Simulation summary

crystal; space group; case; functional; remark; result; experimental value
tetragonal KLaZr2O6; I-42m; +1.6% (001) biaxial strain; revTPSS; -; hole effective mass (harmonic mean over directions) 1.338 m₀; -
Gd5B8Si2; P4/mbm; -; PBE+U; -; average volume per atom 15 Å³/atom; -
tetragonal caesium silver antimony chloride (Cs2AgSbCl6); P4/mmm; P4/mmm chemical order, 33% hetero-pairs; PET-MAD-S 1.6+D3(BJ) (machine-learned potential); -; average volume per atom 31 Å³/atom; Cs2AgSbCl6 (Fm-3m): volume = 30.32 Å³/atom (213 K, diffraction)
orthorhombic GaAlNAs; Pmm2; under uniaxial strain of +1.5% in the [100] direction, other dimensions fixed; DFT (LDA); doubtful; N(E) within ~0.2 eV of EF 0.156 states/eV per atom; -
cubic Zr4Co7Ge6; Im-3m; -; PBE+rVV10L; doubtful: it includes the strain energy of another functional's geometry; formation energy per atom -0.6 eV atom⁻¹; -
rhombohedral TaWCN; R3m; -; PET-MAD-S 1.6 (machine-learned potential); without LO-TO splitting; maximum zone-center phonon frequency (no LO-TO splitting) 727 cm⁻¹; -
monoclinic HfTaVC3; C2/c; -; DFT-PBE; -; "theoretical density 11.21 g/cm^3; ⟨dNN⟩ 2.182 Å; length of lattice vector a 5.474 Å; b lattice parameter 9.400 Å; c-axis lattice parameter 5.461 Å; conventional unit cell angle β 109.7 degrees"; -
rock-salt PbTe; Fm-3m; -; PBE0; -; theoretical band gap 1.7 eV; band gap = 0.31 eV (cubic, 298 K)
W2Mo2BP; P21; +1.5% uniaxial strain along [100], other dimensions held; DFT-PBEsol; -; theoretical band gap 0.0 eV; -
tetragonal LiSbO2; P4mm; -0.8% axial strain in the [110] direction; DFT (LDA); -; average volume per atom 14 Å³/atom; -
CdI2-type platinum(IV) selenide; -; at p = 1 GPa; PBE+D3(BJ); -; volumetric strain -1.526 %; -
rhombohedral HfCr4C5; R-3m; -; DFT (r2SCAN); doubtful: it includes the strain energy of another functional's geometry; formation energy per atom -0.1 eV atom⁻¹; -
orthorhombic ZrTaSi4; F222; under uniaxial strain of +3% in the [001] direction, other dimensions fixed; DFT-PBE; -; "N(E) within ~0.2 eV of EF 0.253 states/eV per atom; E_strain 15.55 meV per atom; uniaxial stress σ (positive in tension) 10.12 GPa"; -
B2NP; R3m; +3% biaxial strain in the (0001) plane, other dimensions held; DFT-PBE; -; "⟨dNN⟩ 1.720 Å; shortest P–neighbor distance in the first coordination shell 1.891 Å; longest P–X distance (X = first-shell neighbor) 1.968 Å"; -
tetragonal ordered Sn0.25Ge0.75; P-4m2; -1% axial strain in the [110] direction; GFN1-xTB (tight binding); -; average volume per atom 26 Å³/atom; -
CaBaTi2O6; Pmm2; -; MACE-MPA-0 (machine-learned potential); doubtful: it relaxed to a cell whose proportions differ from the given one's by over 8%; average volume per atom 13 Å³/atom; -
hexagonal Ru3Ni; P-6m2; -; PET-OMat-S (machine-learned potential); -; frequency of the lowest Γ-point optical mode (negative values denote imaginary frequencies) 130.0 cm⁻¹; -
monoclinic Fe4PtNi3; C2/m; -; DFT-PBE; -; "N(E) within ~0.2 eV of EF 0.601 states/eV per atom; spin polarization P close to the Fermi level -39.00 %; largest atomic spin magnetic moment 2.662 Bohr magnetons"; -
Mg6SeTe5; P3m1; +1.8% shear strain between [1-100] and [0001]; MACE-MPA-0 (machine-learned potential); -; "E_strain 0.355 meV per atom; shear stress 0.191 GPa"; -
tetragonal Sr2ZrHfO6; P4mm; -; MACE-MPA-0 (machine-learned potential); -; "Hill shear modulus 61.15 GPa; VRH Young's modulus 160.4 GPa; single-crystal elastic constant C11 300.8 GPa; single-crystal elastic constant C12 78.54 GPa; single-crystal elastic constant C13 82.69 GPa; single-crystal elastic constant C33 206.8 GPa"; -
InGa2PAs2; P3m1; +3% uniaxial strain along [11-20]; DFT (LDA); -; "E_strain 6.013 meV per atom; uniaxial stress σ (positive in tension) 2.748 GPa"; -
La3In4Ge; I4/mcm; +1.5% biaxial strain in the (110) plane; DFT-PBEsol; -; "length of lattice vector a 8.522 Å; c-axis lattice parameter 12.18 Å; theoretical density 7.130 g/cm^3; ⟨dNN⟩ 3.027 Å; shortest In–neighbor distance in the first coordination shell 2.938 Å; longest In–X distance (X = first-shell neighbor) 3.589 Å"; unstrained La3In4Ge (I4/mcm): a = 8.517, c = 11.902 Å (single crystal, single-crystal X-ray diffraction)
half-Heusler ThNiSn; -; -; SevenNet-l3i5 (machine-learned potential); -; "polycrystalline longitudinal elastic wave velocity vl 4.173 km s⁻¹; transverse sound velocity vt of the polycrystalline aggregate 1.897 km s⁻¹; θD from the mean sound velocity 221.9 K"; -
hcp Li; P63/mmc; -; WC; -; N(E) within ~0.2 eV of EF 0.488 states/eV per atom; -